First-principles data

Nb2Rh2AlSb (I-42d) | DFT-HSE06 | calculated band gap: 0.76 eV
Ruddlesden-Popper distrontium stannate (I4/mmm), ε_[110] = -2%, uniaxial | DFT-PBEsol | calculated band gap: 2.95 eV; vs measured: unstrained Sr2SnO4 (Cmce): optical gap = 4.6 eV (roughly, at an unstated temperature, by optical absorption)